When wurtzite-kesterite copper zinc silicon sulfide is calculated with HSE06, the theoretical lowest direct bandgap is 3.091 eV. Measurements on Cu2ZnSiS4 (wurtz-stannite, Pmn21) find a smallest direct gap of 3.48 eV (single crystal, E parallel to c, extrapolated to 0 K, piezoreflectance).

When SrVAsO6 (space group No. 149) is calculated with GGA-PBEsol, the formation energy from the elements is -2.2 eV/atom.

When Ga2Al4N3As3 (space group No. 156) is calculated with GGA-PBEsol, the electronic DOS in a window of about ±0.4 eV centered on the Fermi energy is 0.106 states/eV per atom.

We ran r²SCAN on Co6Zn3Si2Ge (space group No. 65) and found that its average volume per atom is 11 Å³ per atom.

We ran SCAN+rVV10 on Sr2PtNi3 (space group R-3m) and found that its theoretical band gap is 0.0 eV.

We ran non-SCC DFTB+LJ (tight binding) on h-boron nitride (space group No. 194) and found that its theoretical lowest direct bandgap is 3.949 eV. As measured, BN (hexagonal (h-BN), P63/mmc) has a smallest direct gap of 6.4 eV (film, 300 K, photocurrent spectroscopy).

When Al2Sn2Se3S (space group No. 42) is calculated with HSE06, the theoretical band gap is 0.0 eV.

When Zn6Te5O (space group No. 6) is calculated with HSE06, the CBM effective mass is 0.12 m₀.

When Li2ZnGeTe2Se2 (space group No. 1) is calculated with GGA-PBEsol, the ε(0) is 10.

We ran r²SCAN on Rb2K3AgO2Te (space group No. 25) (biaxially strained by +3% in the (100) plane, cell otherwise fixed) and found that its strain-induced change in total energy is 9.651 meV/atom and its average in-plane stress (tensile positive) is 1.492 GPa.

When ordered LaP0.75Sb0.25 (space group No. 65) (constrained to the Y4P3Sb lattice) is calculated with HSE06, the electronic DOS in a window of about ±0.2 eV centered on the Fermi energy is 0.090 states/eV per atom.

We ran r²SCAN+rVV10 on Sn5Se3Te2 (space group C2/m) and found that its theoretical band gap is 0.0 eV.

We ran r²SCAN on AuAl3P4 (space group No. 156) and found that its theoretical density is 4.033 g/cc, its avg. NN distance r_NN is 2.365 angstrom, its unit cell dimension a is 3.833 angstrom, its cell parameter along the c axis is 13.00 angstrom and its average Au-site bond length (4 nearest neighbors) is 2.426 angstrom.

We ran r²SCAN on MoPt (space group No. 187) (constrained to the MoRu lattice) (remark: without LO-TO splitting) and found that its highest-frequency Γ mode without LO–TO splitting is 244 cm^-1.

When lithium gallium selenide (space group No. 115) is calculated with r²SCAN, the CBM effective mass is 0.19 m₀.

When MnSi4 (space group No. 229) (constrained to the MnGe4 lattice) is calculated with LDA, the theoretical band gap is 0.0 eV.

We ran HSE06 on RbIn2BiI6 (space group No. 146) and found that its formation energy from the elements is -0.8 eV/atom.

When SrMgPt2Ga4 (space group No. 38) is calculated with GGA-PBEsol, the intrinsic resistivity at 300 K is 24 micro-ohm cm.

We ran MS-B86bl on Cu5Al (space group F-43m) and found that its electronic DOS in a window of about ±0.2 eV centered on the Fermi energy is 0.442 states/eV per atom.

We ran GGA-PBEsol on Ga3AlAs3Bi (space group R3m) and found that its C33 is 113.7 GPa, its C44 is 27.72 GPa, its Poisson's ratio ν_H in the Hill approximation is 0.281, its polycrystalline longitudinal elastic wave velocity v_l is 4.247 km/s, its transverse elastic wave velocity in the polycrystal is 2.344 km/s and its θ_D^el is 266.6 K.

When Ca2YZn3 (space group No. 123) is calculated with HISS, the electronic DOS in a window of about ±0.2 eV centered on the Fermi energy is 0.564 states/eV per atom.

When NbCo4Al (space group No. 216) (-1.5% [001] uniaxial strain) is calculated with SG4, the electronic DOS in a window of about ±0.2 eV centered on the Fermi energy is 1.220 states/eV per atom, the strain-induced change in total energy is 1.954 meV/atom and the uniaxial stress σ (positive in tension) is -3.420 GPa.

We ran HSE06 on ScIr2NiB (space group No. 123) and found that its lowest zone-center optical phonon frequency (negative if imaginary) is 109.1 cm^-1.

We ran LDA on VO2 (space group Fm-3m) (remark: without LO-TO splitting) and found that its highest-frequency Γ mode without LO–TO splitting is 589 cm^-1. In the lab, VO2 (low-temperature phase, P21/c) shows a highest zone-centre phonon of 710 cm⁻¹ (infrared-active, E perpendicular to a_m, infrared spectroscopy).